formula, symmetry, case, functional, remark, result, experimental value
trigonal ordered Mg₀.₂₅Cd₀.₅Hg₀.₂₅S, "P3m1, No. 156", -, PBEsol, doubtful, mean high-frequency relative permittivity 6.619; long-wavelength index of refraction (isotropic average) 2.573, -
KAu2P, I-42d, -, PBEsol, doubtful, mean high-frequency relative permittivity 15.24; long-wavelength index of refraction (isotropic average) 3.903, -
monoclinic Au₂SiSe₃, "Cc, No. 9", -, PBEsol, doubtful, mean high-frequency relative permittivity 12.72; long-wavelength index of refraction (isotropic average) 3.567, -
NaSnCl3, Pm, -, SOGGA, -, mean high-frequency relative permittivity 3.189; long-wavelength index of refraction (isotropic average) 1.786, -
trigonal ordered In₀.₅Sc₀.₅N, "P-3m1, No. 164", -, HLE16, -, mean high-frequency relative permittivity 6.710; long-wavelength index of refraction (isotropic average) 2.590, -
VPO5, P42/mbc, +1% uniaxial strain along [001], r²SCAN, -, mean high-frequency relative permittivity 3.834; long-wavelength index of refraction (isotropic average) 1.958; birefringence Δn (n_e − n_o) 0.174, -
orthorhombic BeCd₂SSe₂, "Imm2, No. 44", -, PBEsol, doubtful, mean high-frequency relative permittivity 7.013; long-wavelength index of refraction (isotropic average) 2.648, -
orthorhombic magnesium metasilicate, "Pbca, No. 61", +4.5% [010]/[001] shear strain, SOGGA, -, mean high-frequency relative permittivity 2.907; long-wavelength index of refraction (isotropic average) 1.705, "unstrained MgSiO3 (Pbca): electronic permittivity 2.66 (along c, 60 K, polarised infrared reflectance); unstrained MgSiO3 (enstatite, Pbca): refractive index 1.659 (at 589 nm, mean index)"
trigonal ordered Cd₀.₇₅Mg₀.₂₅S₀.₂₅Se₀.₇₅, "P3m1, No. 156", -, PBEsol, doubtful, mean high-frequency relative permittivity 6.650; long-wavelength index of refraction (isotropic average) 2.579, -
rhombohedral PdGeF₆, "R-3m, No. 166", -, PBEsol, -, mean high-frequency relative permittivity 3.139; long-wavelength index of refraction (isotropic average) 1.772, -
cubic magnesium telluride, "F-43m, No. 216", +0.5% (110) biaxial strain, PBEsol, -, mean high-frequency relative permittivity 5.583; long-wavelength index of refraction (isotropic average) 2.363, -
rhombohedral IrYF₆, "R-3, No. 148", -, PBEsol, -, mean high-frequency relative permittivity 2.643; long-wavelength index of refraction (isotropic average) 1.626; birefringence Δn (n_e − n_o) 0.037, -
orthorhombic Cs₂AuSb, "Cmcm, No. 63", -, PBEsol, doubtful, mean high-frequency relative permittivity 7.531; long-wavelength index of refraction (isotropic average) 2.744, -
orthorhombic LiHTe, "Pmc2₁, No. 26", -, PBEsol, -, mean high-frequency relative permittivity 4.266; long-wavelength index of refraction (isotropic average) 2.065; lowest ω_opt(Γ) (< 0 if imaginary) 22.26 cm⁻¹, -
rhombohedral BaCdSn₂O₆, "R32, No. 155", -, PBEsol, doubtful, mean high-frequency relative permittivity 5.362; long-wavelength index of refraction (isotropic average) 2.316, -
rhombohedral LiVSe₂, "R3m, No. 160", -, PBEsol, doubtful, mean high-frequency relative permittivity 16.65; long-wavelength index of refraction (isotropic average) 4.080, -
triclinic C₁₆H₁₆N₂Te₄, "P-1, No. 2", -, r²SCAN, doubtful, mean high-frequency relative permittivity 5.547; long-wavelength index of refraction (isotropic average) 2.355, -
cubic Ba₂PbTiO₆, "Fm-3m, No. 225", -, PBEsol, -, mean high-frequency relative permittivity 6.086; long-wavelength index of refraction (isotropic average) 2.467; birefringence Δn (n_e − n_o) 0.000; lowest ω_opt(Γ) (< 0 if imaginary) 42.51 cm⁻¹, -
trigonal USb₂O₆, "P-3m1, No. 164", -, PBEsol, doubtful, mean high-frequency relative permittivity 8.965; long-wavelength index of refraction (isotropic average) 2.994, -
cubic Ag₃VTe₄, "P-43m, No. 215", -, PBEsol, doubtful, mean high-frequency relative permittivity 9.404; long-wavelength index of refraction (isotropic average) 3.067, -
Ba2NbIrO6, Fm-3m, -, PBEsol, doubtful, mean high-frequency relative permittivity 7.939; long-wavelength index of refraction (isotropic average) 2.818, -
tetragonal SrAg₂Te₂, "I4/mmm, No. 139", -, PBEsol, doubtful, mean high-frequency relative permittivity 11.93; long-wavelength index of refraction (isotropic average) 3.454, -
B4P3As, I-42m, "-3% uniaxial strain along [001], other dimensions held", EV93, doubtful, mean high-frequency relative permittivity 9.287; long-wavelength index of refraction (isotropic average) 3.047, -
trigonal Sc₂ZnGeO₅, "P3m1, No. 156", -, AK13, -, mean high-frequency relative permittivity 5.066; long-wavelength index of refraction (isotropic average) 2.251; birefringence Δn (n_e − n_o) -0.457, -